First-principles data

[PET-OMAD-S (machine-learned potential)] TiTaGeSi3 (No. 5): volume = 14 Å³ per atom
[PET-OMat-S (machine-learned potential)] BiOBr (No. 62), under biaxial strain of +2.25% in the (001) plane: volume = 24 Å³ per atom [observed: unstrained BiOBr (P4/nmm): volume = 20.64 Å³/atom (diffraction)]
[DFT (r2SCAN)] InBPSb (R3m), at 3 GPa: volume = 21 Å³ per atom
[WC] Au2O3F (No. 166): volume = 16 Å³ per atom
[MACE-MPA-0 (machine-learned potential)] ScGe2TaO6 (Fm-3m), at 3 GPa: volume = 13 Å³ per atom
[MACE-MPA-0 (machine-learned potential)] Zr4Cr3N7 (C2/m), -1% uniaxial strain along [100]: volume = 11 Å³ per atom
[DFT-PBEsol] La3LiAu2O6 (C2/m): volume = 19 Å³ per atom
[DFT (LDA)] ordered Cd0.5Hg0.5S (No. 156), under biaxial strain of +0.75% in the (0001) plane: volume = 25 Å³ per atom
[SevenNet-0 (machine-learned potential)] InGaS3 (No. 194): volume = 22 Å³ per atom
[MACE-MPA-0+D3(BJ) (machine-learned potential)] cubic SrSnO3: volume = 14 Å³ per atom [observed: SrSnO3 (Pnma): volume = 13.13 Å³/atom (diffraction)]
[DFT-PBEsol] MgPbS2 (No. 59), uniaxially strained by +2% along [100]: volume = 22 Å³ per atom
[DFT-PBE] VNbO4 (No. 65), under biaxial strain of +1% in the (001) plane: volume = 11 Å³ per atom